Computed values

* aluminum monosulfide in R3̄m: r2SCAN+rVV10 volume 22 Å³ per atom
* Ac1 I1 Tl1 in R3̄m: r2SCAN+rVV10 volume 40 Å³ per atom
* Ge1 Ru1 Sc1 in P6̄2m: r2SCAN meta-GGA volume 16 Å³ per atom
* Cl5 Fe1 Pd1 in C2/c: r2SCAN+U+rVV10 volume 26 Å³ per atom
* ScNb₀.₂₅Ta₀.₇₅O₄ in P2/c, statistically disordered mixed crystal: r2SCAN meta-GGA volume 12 Å³ per atom
* Co₀.₅Zn₀.₅PtF₆ in R3̄, statistically disordered mixed crystal: r2SCAN+U volume 12 Å³ per atom
* HgS₀.₃₈₁Te₀.₆₁₉ in P3₂21, statistically disordered mixed crystal: r2SCAN+rVV10 volume 28 Å³ per atom
* Y₀.₉₃₃Ru₀.₀₆₇N in Fm3̄m, statistically disordered mixed crystal: r2SCAN meta-GGA volume 14 Å³ per atom
* Al0.633B0.367N in P63mc, random alloy: r2SCAN meta-GGA volume 9 Å³ per atom
* Cu₀.₆₅Ag₀.₃₅GaTe₂ in I4̄2d, statistically disordered mixed crystal: r2SCAN+rVV10 volume 28 Å³ per atom
* Be1 Se4 Zn3 in I4̄2m: r2SCAN meta-GGA volume 21 Å³ per atom
* MoO2 in R3m: r2SCAN+U+rVV10 volume 11 Å³ per atom [experiment: MoO2 (P21/c): volume = 10.96 Å³/atom (diffraction)]
* Sc₀.₆₂₅Y₀.₃₇₅VO₄ in I4₁/amd, statistically disordered mixed crystal: r2SCAN meta-GGA volume 12 Å³ per atom
* As7 In8 P1 in F4̄3m: r2SCAN+rVV10 volume 28 Å³ per atom
* Ba2 Ge1 Pt1 in R3m: r2SCAN+rVV10 volume 38 Å³ per atom
* tetratin triphosphide in R3̄m: r2SCAN meta-GGA volume 23 Å³ per atom
* LaCmO₂Br₂ in P4mm: r2SCAN+rVV10 volume 21 Å³ per atom
* Ti₃Ga₀.₇₅Ge₀.₂₅C₂ in P6₃/mmc, statistically disordered mixed crystal: r2SCAN meta-GGA volume 12 Å³ per atom
* Au1 Bi1 Br6 Tl2 in P1: r2SCAN+rVV10 volume 33 Å³ per atom
* Sn0.743Sr0.257Te in Fm-3m, random alloy: r2SCAN+rVV10 volume 33 Å³ per atom
* Si₀.₉₃₃Nb₀.₀₆₇C in F4̄3m, statistically disordered mixed crystal: r2SCAN meta-GGA volume 11 Å³ per atom
* Hg₀.₂₅₇Zn₀.₇₄₃Te in F4̄3m, statistically disordered mixed crystal: r2SCAN+rVV10 volume 30 Å³ per atom
* Fe2 Se4 V1 in Cm: r2SCAN+rVV10 volume 21 Å³ per atom
* Zr0.952W0.048S2 in P-3m1, random alloy: r2SCAN+rVV10 volume 23 Å³ per atom
* CuIn₀.₃₅Al₀.₆₅Te₂ in I4̄2d, statistically disordered mixed crystal: r2SCAN+rVV10 volume 28 Å³ per atom
* dicalcium cuprate in Immm: r2SCAN meta-GGA volume 12 Å³ per atom [experiment: volume = 12.56 Å³/atom (diffraction)]
* SnSe0.75Te0.25 in Pnma, random alloy: r2SCAN+rVV10 volume 29 Å³ per atom
* Cu₀.₁₂₅Ag₀.₈₇₅AlSe₂ in I4̄2d, statistically disordered mixed crystal: r2SCAN meta-GGA volume 24 Å³ per atom
* Ba4 Nb2 O9 in P6₃/m: r2SCAN meta-GGA volume 18 Å³ per atom
* Ga1 Te1 Zr2 in Cmcm: r2SCAN+rVV10 volume 22 Å³ per atom
* copper monotelluride in P4/nmm: r2SCAN+rVV10 volume 23 Å³ per atom [experiment: CuTe (Pmmn): volume = 21.37 Å³/atom (diffraction)]
* Gd₀.₂₅Y₀.₇₅NbO₄ in C2/c, statistically disordered mixed crystal: r2SCAN meta-GGA volume 12 Å³ per atom